* Y2O3 (Pbcn), external pressure of 15 GPa: r2SCAN volume 13.0 Å³/atom; vs measured: Y2O3 (Ia-3) at ambient pressure: volume = 15.07 Å³/atom (298 K, diffraction)
* Ti6C3N2 (C2/m): HSE06 volume 10.6 Å³/atom
* K2HfBrI5 (I4mm): PET-MAD-S 1.6 (machine-learned potential) volume 40.9 Å³/atom
* GeSiC2 (R3m), external pressure of 20 GPa: r2SCAN volume 10.6 Å³/atom
* NaTbO2 (I4_1/amd), under biaxial strain of -1% in the (001) plane: PET-OMat-S (machine-learned potential) volume 14.0 Å³/atom
* TiIrBi (F-43m), external pressure of 2 GPa: vdW-DF-cx volume 20.1 Å³/atom
* Ga4AlBN6 (R3), +2% uniaxial strain along [0001]: MACE-MPA-0 (machine-learned potential) volume 10.5 Å³/atom
* SrMgZnAl (F-43m), external pressure of 1.5 GPa: r2SCAN volume 22.7 Å³/atom